| Compound | Symmetry | System | Theory | Remark | Result | lab value |
|---|---|---|---|---|---|---|
| tetragonal Y2O2BrCl | P4mm | - | HSE06+D3 | - | volume per atom 17.4 Å³ per atom | - |
| LaY | P4/nmm | (101) surface | GGA-PBE | - | WF 3.03 eV | - |
| orthorhombic ReOsAl3Si | Amm2 | - | r²SCAN | - | volume per atom 13.6 Å³ per atom | - |
| hexagonal La3Mg3Ni2Ag | P-62m | - | r²SCAN | - | volume per atom 23.4 Å³ per atom | - |
| OsAl | Pm-3m | (111) surface | GGA-PBE | - | surface energy per unit area 2.46 J/m2 | - |
| SiO2 with ATO topology at 295 K and 8 bar | - | single-component CF4 | Our DFT code (PBE-D4) | - | activation barrier for intracrystalline diffusion 1.11 RT | - |
| Cl/Ge(111) at +1.2% strain | - | - | VASP (PBE) | - | grafting energy -0.452 eV per site; IE 6.01 eV; electron affinity χs 6.01 eV | - |
| GaAs with 45% AlAs, doped with 10^19.7 cm⁻³ Zn, grown at 900 °C with anion share 0.7 | - | - | VASP (PBEsol with hybrid band edges) | - | log₁₀ of the valence-band hole concentration in cm⁻³ 19.61; acceptor energy level 0.0548 eV; μ − μ_sat -0.0972 eV | - |
| Si: the Si(001) surface with 1 B, 2 Cl and 2 H added, structure dbf428 | - | - | r²SCAN | - | energy relative to the initial configuration 0.21 eV | - |
| trigonal Tl2B3N3S | P321 | - | r2SCAN+rVV10 | - | crystal density 5.24 g/cm3; crystal binding energy relative to isolated atoms 5.60 eV atom⁻¹ | - |
| Bi2InS4Cl | C2/m | - | DD-RSH-CAM with spin-orbit coupling | - | calculated band gap 2.15 eV | - |
| orthorhombic CsNiAs | Pnma | - | r²SCAN | the magnetic order is undecided | max. atomic moment 0.41 μB; spontaneous magnetization 0.00 T; magnitude of the spin polarisation of the Fermi-level density of states 0.0 %; energy of the lowest non-ferromagnetic order relative to the ferromagnetic state -1 meV per magnetic atom | - |
| monoclinic Sr2MgZnF8 | Cm | - | r2SCAN+rVV10 | - | calculated minimum direct band gap 6.20 eV | - |
| monoclinic KVO2(OH)2 (potassium dihydrogen vanadate) | P2_1 | - | r²SCAN | - | formation energy per atom -1.94 eV atom⁻¹ | - |
| germanium (dopant: gallium, concentration: 10^20.06 atoms/cm³, growth temperature: 900 °C) | - | - | HSE (25% exact exchange in Si, 33% in Ge) defect energies in mass action | in holes, at the solubility limit | log10 of the maximum achievable doping in cm⁻³ 20.72 | - |
| trigonal KNa3Th2P4 | P-3m1 | - | r2SCAN+rVV10 | - | crystal density 4.56 g/cm3; E_hull (compound itself excluded from the hull) 117 meV/atom; crystal binding energy relative to isolated atoms 4.02 eV atom⁻¹ | - |
| monoclinic LiBiO2 | C2/c | - | HSE | - | calculated minimum direct band gap 3.46 eV | - |
| orthorhombic ZrNbGe | Pnma | - | r²SCAN | - | crystal density 7.64 g/cm3; E_hull (compound itself excluded from the hull) 14 meV/atom; crystal binding energy relative to isolated atoms 6.10 eV atom⁻¹; DOS(EF) 0.51 per eV per atom | - |
| rhombohedral LaIr3 | R-3m | - | r²SCAN | - | formation energy per atom -0.58 eV atom⁻¹ | - |
| TiRu (B2) at Ru richness 0.02 | - | - | Our DFT code (PBE, five facets) | - | average surface energy 1.85 J/m2; relative surface area of the dominant facets 64.2 %; spread in work function 143 meV | - |
| rhombohedral Rb3SbTe4 | R3c | - | r2SCAN+rVV10 | - | volume per atom 41.6 Å³ per atom | - |
| rhombohedral CdCl2 (cadmium chloride) | R-3m | - | a hybrid's calculation of manganese's light (HSE06 ΔSCF on r2SCAN+U's structure, scaled to measurement) | - | photon energy of Mn(II) emission 1.89 eV | - |
| cubic LiNi2Ga | Fm-3m | (1 1 0) facet, NSP calculation | r²SCAN | - | surface energy per unit area 1.40 J/m2 | - |
| rhombohedral Rh3Se8 | R-3 | - | r²SCAN | - | volume per atom 19.8 Å³ per atom | volume = 19.29 Å³/atom (diffraction) |
| orthorhombic La2Ru | Pnnm | (0 1 0) facet | GGA-PBE | - | surface energy per unit area 0.81 J/m2 | - |
| tetragonal Ti2Rh | I4/mmm | (1 1 0) facet | GGA-PBE | - | surface energy per unit area 2.11 J/m2 | - |
| rhombohedral NaLuTe2 | R-3m | - | r²SCAN | - | formation energy per atom -1.50 eV atom⁻¹ | - |
| tetragonal CsRhGe | P4/nmm | - | GGA-PBE | - | total magnetic moment per atom 0.00 μ_B/atom | - |
| tetragonal NbGa2 | I4_1/amd | - | r²SCAN | - | total magnetic moment per atom 0.00 μ_B/atom | - |
| tetragonal Hg2BeF6 | I-42m | - | r2SCAN+rVV10 | - | formation energy per atom -2.20 eV atom⁻¹ | - |
| GaSe:Cd (N_Cd = 10^19 cm⁻³, T_growth = 900 °C, anion share = 1) | - | - | HSE06 defect and phase energies in mass action | - | μ − μ_sat 0.589 eV | - |
| B2 LuIr | Pm-3m | - | r²SCAN | - | crystal density 16.43 g/cm3; E_hull (compound itself excluded from the hull) -99 meV/atom; crystal binding energy relative to isolated atoms 6.74 eV atom⁻¹; DOS(EF) 0.31 per eV per atom | - |